Simulation summary

Formula & Symmetry & Case & Theory & Largest atomic spin magnetic moment [Bohr magnetons] & experiment \\
\hline
BiFeO3 & R3m & - & HSE06 hybrid DFT & 4.118 & BiFeO3 (R3c): ordered moment = 3.9 μB (for Fe, give or take 0.2, including the spin that spreads onto neighbouring oxygen, at 5 K, by inelastic neutron scattering, on a single crystal) \\
VSnS4 & P3m1 & - & WC & 1.231 & - \\
TiCrO4 & Pmn21 & applied [010]–[001] shear of +2.25% & HSE06 hybrid DFT & 1.737 & - \\
CaCoSi2O6 & C2/c & spins ferromagnetic & PBEsol+U & 2.601 & CaCoSi2O6 (C2/c): ordered moment = 3.3 μB (for Co, neutron powder diffraction) \\
Mn2TiSnO6 & R3 & - & r2SCAN meta-GGA & 4.474 & - \\
V4Mn3Fe5 & P63/mmc & - & DFT (PBE) & 1.060 & - \\
vanadium(IV) selenide (VSe2) & - & two-dimensional crystal & HSE06 hybrid DFT & 1.317 & - \\
Mn2SSe & C2/m & +0.8% [001] uniaxial strain & HSE06 hybrid DFT & 4.390 & - \\
Rb3FeAs2O8 & C2/m & - & PBE+U & 4.340 & - \\
FeNiGe2O6 & C2/c & - & r2SCAN meta-GGA & 3.650 & - \\
CaNi2O4 & I41/a & - & r2SCAN meta-GGA & 0.861 & - \\
Ta4Cr3Pt5 & Amm2 & - & DFT (PBE) & 1.480 & - \\